Task: estimate the GGA-PBE result for the (010) surface of FeNiB2 (P21/m) (6.0 Å film) (remark: doubtful).
Answer: vacuum work function 5.08 eV

Q: What does MACE-MPA-0 (machine-learned potential) give for CdGe3S4 (R3m)?
A: The enthalpy of formation is -0.30 eV per atom.

Task: estimate the GGA-PBEsol result for neutral antisite In on the Sb sublattice (In_Sb) (next to 1 Al and 3 In) in InAl₂Sb₃ (P3m1) (relative to the pure elements, supercell of 24 atoms) (remark: doubtful).
Answer: defect formation energy 1.19 eV

Q: What does rev-vdW-DF2 give for an As substitutional on Te (As_Te) (site 4 of 5) in Ge₂BiSbTe₅ (R3m) (with 20% arsenic)?
A: The a is 4.159 angstrom, the unit-cell edge length c is 53.04 angstrom, the average distance from the dopant site to its 3 nearest neighbors is 2.783 angstrom and the volumetric strain based on volume per atom is -5.921 %.

Task: estimate the r²SCAN result for neutral interstitial Ti (Tiᵢ) in ordered Hf₀.₅Ti₀.₅S₀.₅Se₁.₅ (P3m1) (24-site supercell) (remark: doubtful).
Answer: density of electronic states g(E) within roughly 0.4 eV on either side of the Fermi level 0.411 states/eV per atom

Q: What does r²SCAN give for ordered Hf₀.₅Zr₀.₅S₂ (I-4m2)?
A: The enthalpy of formation is -1.71 eV per atom.

Q: What does vdW-DF2 give for the (110) surface of chalcopyrite AgGaSe2 (I-42d) (4.2 Å film)?
A: The conduction band minimum below the vacuum level is 4.00 eV.

Task: estimate the GGA-PBEsol result for the ordered Mg₀.₅Zn₀.₅O (11-20) surface (R-3m) (9.0 Å thick film).
Answer: ⟨dNN⟩ 2.039 angstrom, extent of the slab's atomic coordinates along the surface normal 7.441 angstrom and separation of the closest pair of atoms 1.997 angstrom

Task: estimate the GGA-PBEsol result for neutral antisite Hf on the Nb sublattice (Hf_Nb) in HfNbAlC (P-3m1) (32-site supercell).
Answer: density of electronic states g(E) within roughly 0.4 eV on either side of the Fermi level 0.344 states/eV per atom

Task: estimate the GGA-PBEsol result for FeF2 (P42/mnm) (remark: not the ground state).
Answer: density of electronic states g(E) within roughly 0.2 eV on either side of the Fermi level 0.479 states/eV per atom, degree of spin polarisation around EF -100 % and largest atomic spin magnetic moment 3.414 μ_B
Experiment gives it an ordered moment of 4.05 μB (for Fe, at a low temperature).

Q: What does SCC-DFTB (tight binding) give for the silver (111) surface (4.8 Å thick film)?
A: The surface energy is 1.02 J m⁻².
In the lab, Ag (Fm-3m) shows a mean surface energy of 1.14 J/m² (crystal-vapour).

Task: estimate the GGA-PBE result for ordered Al₀.₂₅In₀.₇₅P₀.₅As₀.₂₅Sb₀.₂₅ (Pmm2).
Answer: bulk modulus B 53 GPa

Task: estimate the r2SCAN+D3(BJ) result for neutral H at an interstitial site (Hᵢ) in PdTaNbS₆ (Cm) (27-site supercell).
Answer: density of electronic states g(E) within roughly 0.4 eV on either side of the Fermi level 0.155 states/eV per atom

Q: What does GGA-PBEsol give for the ordered InP₀.₅As₀.₅ (11-20) surface (P3m1) (6.3 Å thick film)?
A: The conduction band minimum below the vacuum level is 4.28 eV.

Task: estimate the rev-vdW-DF2 result for a 2D slab of rhombohedral graphite (carbon) (R-3m) (number of layers: 4).
Answer: ⟨dNN⟩ 1.423 angstrom

Q: What does GGA-PBE give for the SrNi₂Ge₂ (100) surface (I4/mmm) (12.4 Å thick film)?
A: The vacuum work function is 3.53 eV.